Computed values

formula	symmetry	case	observed	functional	remark	result
cubic Cs4SnPb3F12	Im-3m, #229	-	-	DFT-PBEsol	-	mh* (harmonic average over directions) 0.295 m_e
3R-MoS2	R3m	-	MoS2 (2H, P63/mmc): hole mass = 0.8 m_e (in the basal plane, 20 K, ARPES)	DFT-PBEsol	-	mh* (harmonic average over directions) 0.671 m_e
orthorhombic SnGeF4	C2221, #20	-	-	r²SCAN+rVV10	-	mh* (harmonic average over directions) 1.701 m_e; mixing enthalpy with respect to P41212 SnF2 and P41212 GeF2 1.095 meV per atom
monoclinic NaGeSiN3	Cm, #8	-	-	DFT-PBE	-	mh* (harmonic average over directions) 1.561 m_e; G_VRH 94.94 GPa; isotropic Young's modulus in the Voigt–Reuss–Hill (VRH) scheme 238.0 GPa; Voigt-Reuss-Hill Poisson ratio ν_VRH 0.253; longitudinal sound velocity vl (polycrystalline) 8.551 km s⁻¹; S-wave velocity of the polycrystalline material 4.915 km s⁻¹
monoclinic Pb3HfZrTiO9	Cm, #8	-	-	DFT-PBE	-	mh* (harmonic average over directions) 0.758 m_e; mixing enthalpy with respect to Cm Pb3Zr2TiO9 and Cm Pb3Hf2TiO9 0.453 meV per atom
tetragonal Sc2GaN3	I4/mmm, #139	-	-	DFT-PBEsol	-	mh* (harmonic average over directions) 0.338 m_e
monoclinic InSe	C2/m	sheet, 1 layer	-	PBE+D3	-	mh* (harmonic average over directions) 0.668 m_e
monoclinic LuYO3	Cm, #8	-	-	DFT-PBEsol	doubtful	mh* (harmonic average over directions) 2.547 m_e
orthorhombic In3AlP4	Amm2, #38	-	-	DFT-PBEsol	-	mh* (harmonic average over directions) 0.191 m_e
NbCoPb	F-43m	-	-	DFT-PBE	doubtful	mh* (harmonic average over directions) 0.595 m_e
monoclinic SnGeBi4Te8	C2/m, #12	-	-	rVV10	-	mh* (harmonic average over directions) 0.101 m_e
tetragonal Sc8AlInN10	P4/m, #83	-	-	DFT-PBE	-	mh* (harmonic average over directions) 0.407 m_e